First-principles data

PBEsol predicts that Ag3InCu2Sn2 [Amm2] has a density of states within about 0.2 eV of the Fermi level of 0.247 states/eV per atom.
PBEsol gives In2GeS [I-42d] a shear modulus (Hill average) of 20.91 GPa, a Young's modulus (Hill average) of 55.06 GPa, an elastic constant C11 of 64.90 GPa, an elastic constant C12 of 42.92 GPa, an elastic constant C13 of 40.71 GPa and an elastic constant C33 of 71.48 GPa.
r²SCAN+SOC predicts that CaMg2PdPt [Cmcm] (remark: doubtful: it includes the strain energy of another functional's geometry) has an energy of mixing from CaMg2Pt2 and CaMg2Pd2 in the I4/mmm structure of -1.303 meV/atom.
WC gives vacancy-ordered double perovskite Cs2SnCl6 a volume of 31.2 Å³/atom. Measurements on it find a volume of 30.97 Å³/atom (diffraction).
LDA (VWN) predicts that ZrIn2Al [I-4m2] has a density of states within about 0.2 eV of the Fermi level of 0.368 states/eV per atom and a mean Fermi velocity of 6.001 10⁵ m/s.
PBEsol gives Ag2CuSiTe4 [I-42m] (+2% [001] uniaxial strain) a density of states within about 0.2 eV of the Fermi level of 0.441 states/eV per atom, an energy relative to the unstrained cell of 1.025 meV/atom and a uniaxial stress, positive in tension of 0.679 GPa.
HSE06 gives BeCd2ZnSe4 [R3m] a calculated smallest direct gap of 1.918 eV.
r2SCAN predicts that Ti2CO [R3m] (remark: without LO-TO splitting) has a top optical phonon of 701 cm-1.
LDA predicts that RhCo4 [I4/m] has a density of states within about 0.4 eV of the Fermi level of 1.525 states/eV per atom, a spin polarisation near the Fermi level of -27.84 % and a largest spin moment on one atom of 1.651 μB.
PBEsol+DMFT predicts that TaPd5 [Cmmm] ((010) biaxial strain, ε = +2.4%) has a largest lasting moment of a d shell in the paramagnet of 0.019 μB, a largest instantaneous moment of a d shell of 0.737 μB and a mass enhancement of the quasiparticles of 1.024.
PBEsol gives Pb5C3Ge2 [I-4m2] an energy of formation of 1.10 eV/atom.
PBEsol gives InAl2NP2 [Imm2] (remark: doubtful) a hole mass (harmonic mean over directions) of 0.514 m_e.
HSE06 gives Rb2CuBr3Cl [Amm2] (remark: not the ground state) a largest spin moment on one atom of 0.560 μB.
r2SCAN predicts that CuF3 [R-3c] (+2.4% biaxial strain in the (10-10) plane, other dimensions held) has an energy relative to the unstrained cell of 4.939 meV/atom and a mean in-plane stress, positive in tension of 2.766 GPa.
WC predicts that CaSb2S3O [Cm] has a calculated smallest direct gap of 1.509 eV.
WC predicts that AuCuIn2Te4 [I-42m] has a shear modulus (Hill average) of 17.79 GPa, a Young's modulus (Hill average) of 47.85 GPa, an elastic constant C11 of 65.70 GPa, an elastic constant C12 of 44.41 GPa, an elastic constant C13 of 44.11 GPa and an elastic constant C33 of 65.95 GPa.
HSE06 gives PtNi2Pb [I-4m2] a density of states within about 0.2 eV of the Fermi level of 0.427 states/eV per atom and a mean Fermi velocity of 6.256 10⁵ m/s.
PBEsol predicts that HgAlAsSe [R3m] (remark: without LO-TO splitting) has a top optical phonon of 344 cm-1.
PBEsol predicts that TaW4Mo [P-3m1] has a lowest optical phonon at the zone centre (negative if imaginary) of 152.1 cm⁻¹, a resistivity from phonons at 300 K (in the basal plane) of 4.058 μΩ cm, a resistivity from phonons at 300 K (along c) of 4.377 μΩ cm, an electron-phonon coupling constant λ of 0.208 and an electrons' mean free path at 300 K of 23.09 nm.
PBEsol predicts that NaLiPdF6 [P312] has a static permittivity of 5.1.
GW (G0W0@r²SCAN) gives Hg2MnZnS2Se2 [P1] (+3% biaxial strain in the (001) plane, other dimensions held) a calculated band gap of 0.94 eV.
PBEsol predicts that BeZn3S4 [I-42m] has an elastic Debye temperature of 411.4 K.
r²SCAN+D3(BJ) predicts that Al2SSe2 [Cc] ((010) biaxial strain, ε = +2%) has a calculated band gap of 3.19 eV.
evGW@r²SCAN predicts that SrCu2SiSSe3 [P1] has a calculated band gap of 2.36 eV.
PBEsol predicts that MgCdSc8Zr2 [I4/mmm] has a longitudinal speed of sound in a polycrystal of 5.119 km/s, a transverse speed of sound in a polycrystal of 2.861 km/s and an elastic Debye temperature of 335.0 K.
PBEsol gives MgCdSe2 [P-4m2] ((100) biaxial strain, ε = -1.5%) a lowest optical phonon at the zone centre (negative if imaginary) of 37.83 cm⁻¹.
PBEsol predicts that Ba2Zn2O2SeTe [P3m1] (remark: doubtful) has a mean electronic relative permittivity of 5.974, a mean lattice thermal conductivity at 300 K of 3.077 W/(m K), a lattice thermal conductivity across the c axis at 300 K of 3.751 W/(m K), a lattice thermal conductivity along the c axis at 300 K of 1.730 W/(m K), a mean lattice thermal conductivity at 300 K with a single isotope of each element of 3.111 W/(m K) and a long-wavelength refractive index (mean over directions) of 2.444.
r²SCAN+D3(BJ) gives InSeH [P1] a volume of 24.7 Å³/atom.
LDA predicts that Al5P2As2Sb [I-4m2] (remark: doubtful) has a hole mass (harmonic mean over directions) of 0.422 m_e.
MACE-MPA-0 (machine-learned potential) predicts that Hg3ZnSe4 [R3m] ((11-20) biaxial strain, ε = +2%) (remark: without LO-TO splitting) has a top optical phonon of 188 cm-1.
r2SCAN gives Ag3Al [Imm2] a volume of 16.7 Å³/atom.
DSH gives TiGeO4 [Cmmm] (+1.5% strain along [001], no Poisson relaxation) a calculated band gap of 3.65 eV.